compound & space group & system & method & remark & result & lab value \\
\hline
ZrS3 & P21/m & +3% uniaxial strain along [010] & GFN1-xTB (tight binding) & doubtful: it relaxed to a cell whose proportions differ from the given one's by over 8% & energy relative to the unstrained cell 4.376 meV/atom; uniaxial stress, positive in tension 2.454 GPa & - \\
Ga$_7$AlAs$_7$Bi & R3m & - & r2SCAN meta-GGA & doubtful; metallic, and in good metals electrons carry most of the heat; the lattice part leaves out scattering by electrons, so may be too high & lattice thermal conductivity along the c axis at 300 K 5.927 W/(m K) & - \\
lithium potassium sulphate (KLiSO$_4$) & F$\bar{4}$3m & - & DFT (PBEsol) & doubtful & hole mass (harmonic mean over directions) 2.546 m_e & - \\
PbLi$_2$Cl$_4$ & C2/m & - & DFT (PBEsol) & - & bulk modulus 11 GPa & - \\
AlGa$_4$BAs$_6$ & P3m1 & - & r2SCAN meta-GGA & without LO-TO splitting & highest zone-center phonon frequency 637 cm⁻¹ & - \\
Ti3VC2Si2 & P3m1 & on the lattice of Ti3VC2Ge2 & DFT (PBEsol) & - & resistivity from phonons at 300 K (in the basal plane) 28.74 μΩ cm; resistivity from phonons at 300 K (along c) 42.20 μΩ cm; electrons' mean free path at 300 K 4.683 nm & - \\
LiAg4Cl5 & I4/m & - & DFT (PBEsol) & - & elastic constant C13 41.21 GPa; elastic constant C33 73.64 GPa; elastic constant C44 6.58 GPa; Poisson's ratio (Hill average) 0.414; longitudinal speed of sound in a polycrystal 3.480 km/s; transverse speed of sound in a polycrystal 1.332 km/s & - \\
Pd$_2$W & Immm & (001) biaxial strain, ε = +1% & HSEsol & - & calculated band gap 0.00 eV & - \\
MnNiRhTa & I$\bar{4}$m2 & - & DFT (PBEsol) & - & density of states within about 0.4 eV of the Fermi level 0.833 states/eV per atom; largest spin moment on one atom 2.406 μB & - \\
GaHf$_3$N$_2$ & Immm & - & r2SCAN meta-GGA & - & density 12.26 g/cm³; mean distance to the nearest neighbour 2.265 Å; lattice constant a 3.229 Å; lattice constant b 5.077 Å; lattice constant c 10.47 Å; mean distance from the Ga site to its 6 nearest neighbours 2.606 Å & - \\
NbTa$_5$C$_3$ & P3m1 & - & DFT (PBEsol) & without LO-TO splitting & highest zone-center phonon frequency 665 cm⁻¹ & - \\
IrLaGe & P6$_3$/mmc & - & DFT (PBEsol) & - & formation energy -0.80 eV per atom & - \\
Pb$_2$Ge$_7$Si$_3$ & P3m1 & - & PET-OMat-S (machine-learned potential) & - & lowest optical phonon at the zone centre (negative if imaginary) 24.67 cm⁻¹ & - \\
HgGa4As4S & R3m & - & DFT (PBEsol) & without LO-TO splitting & highest zone-center phonon frequency 347 cm⁻¹ & - \\
Al8NP7 & P-4m2 & - & MS1 & - & calculated smallest direct gap 1.519 eV & - \\
B3 aluminium antimonide & - & +2% axial strain in the [110] direction & PET-MAD-S 1.6 (machine-learned potential) & - & energy relative to the unstrained cell 2.441 meV/atom; uniaxial stress, positive in tension 1.390 GPa & - \\
ZrCuIn & P63mc & - & SevenNet-l3i5 (machine-learned potential) & doubtful: it relaxed to a cell whose proportions differ from the given one's by over 8% & bulk modulus 101 GPa & - \\
Si$_2$ClF$_5$ & I4mm & - & SCAN0 & - & calculated band gap 6.36 eV & - \\
TlTa$_3$ & P4/mmm & under 1.5 GPa & r2SCAN meta-GGA & without LO-TO splitting & highest zone-center phonon frequency 185 cm⁻¹ & - \\
SrSnO3 & Cmcm & -1.6% uniaxial strain along [100] & rigid-ion Morse (force field) & - & volume 13.2 Å³ per atom & unstrained SrSnO3 (Pnma): volume = 13.07 Å³/atom (diffraction) \\
InCsTe$_2$ & I$\bar{4}$m2 & - & SG4 & - & calculated band gap 0.67 eV & InCsTe2 (I4/mcm): band gap = 2.16 eV \\
MoRu$_4$Nb$_3$ & P4/mmm & with the lattice vectors of Nb$_3$W$_4$Mo & optB88-vdW & - & calculated band gap 0.00 eV & - \\
CuCaO$_2$ & P4/mmm & +0.75% axial strain in the [110] direction & r2SCAN meta-GGA & without LO-TO splitting & highest zone-center phonon frequency 592 cm⁻¹ & CuCaO2 (infinite-layer, P4/mmm): highest zone-centre phonon = 573 cm⁻¹ (film, 300 K, infrared reflectivity) \\
CdHg3ZnS5 & R3m & at 1 GPa & PET-OMat-S (machine-learned potential) & - & lowest optical phonon at the zone centre (negative if imaginary) 20.66 cm⁻¹ & - \\